Calculated properties

| compound | space group | system | method | remark | VBM depth below vacuum [eV] | observed |
|---|---|---|---|---|---|---|
| chalcopyrite lithium indium telluride | I-42d | (110) slab, film 9.2 angstroms in thickness | r2SCAN | - | 5.86 | - |
| MgZnSe2 | P3m1 | (11-20) surface, 4.1 Å film | PBEsol | - | 6.25 | - |
| Ge2SiN4 | P2_1/m | (010) slab, film 6.1 angstroms in thickness | PBE | - | 6.17 | - |
| In3As2Sb | I-4m2 | (100) slab, film 6.6 angstroms in thickness | HSE06 | - | 5.06 | - |
| Bi4TeS5 | - | sheet | r2SCAN | - | 6.55 | - |
| BaBiO2Br | I4mm | (100) slab, film 6.1 angstroms in thickness | HSE06 | - | 5.46 | - |
| Ga2AlN3 | Imm2 | (010) surface, 9.5 Å film | HSE06@PBE | - | 6.75 | - |
| litharge (lead(II) oxide) | - | two-dimensional structure, 2-layer | LDA | - | 4.59 | - |
| rutile titanium dioxide | P4_2/mnm | (001) slab, film 5.9 angstroms in thickness | HSE06 | - | 7.85 | ionisation energy 7.57 eV (single crystal, (001) face, UPS work function plus XPS valence-band edge) |
| alpha-quartz silica | - | (0001) slab, film 7.3 angstroms in thickness | PW91 | - | 8.58 | SiO2 (amorphous): ionisation energy 9.4 eV |
| ordered In0.5Ga0.5Se | Cm | two-dimensional structure, 2-layer | r2SCAN+D3(BJ) | doubtful | 5.91 | - |
| SnSi2Ge3 | P3m1 | (11-20) slab, 4.0 Å layer with hydrogen surface passivation | LDA | - | 5.08 | - |
| BN | - | Se substituting for N in a sheet, 1 in 16 | HSE06 | doubtful | 3.39 | - |
| MgZn2Se3 | Imm2 | (010) surface, 18.3 Å film | r2SCAN | - | 6.35 | - |
| GeSiC | P3m1 | (11-20) slab, film 10.0 angstroms in thickness | PBEsol | - | 4.65 | - |
| Sr2ZrTiO6 | I4/m | (100) slab, film 8.4 angstroms in thickness | PBEsol | - | 6.10 | - |
| MoCoSi | F-43m | (110) slab, film 7.8 angstroms in thickness | PBE | - | 4.74 | - |
| CdZnSeTe | P3m1 | (11-20) slab, film 8.7 angstroms in thickness | HSE06@PBE | - | 6.11 | - |
| tetragonal scheelite bismuth vanadate | - | (001) slab, film 8.7 angstroms in thickness | PBEsol | - | 7.19 | - |
| Sb3Ga3Se6Te2S | - | sheet | PBE | doubtful | 4.51 | - |
| scandium tantalate (ScTaO4) | I-4m2 | (100) slab, film 7.8 angstroms in thickness | PBEsol | - | 7.10 | - |
| LiNbS3 | R-3 | (11-20) slab, film 9.2 angstroms in thickness | PBEsol | - | 6.29 | - |
| HfSSe | P3m1 | two-dimensional structure, 2-layer | r2SCAN | doubtful | 6.05 | - |
| B2NP | P3m1 | (11-20) slab, film 8.6 angstroms in thickness | PBE | - | 4.69 | - |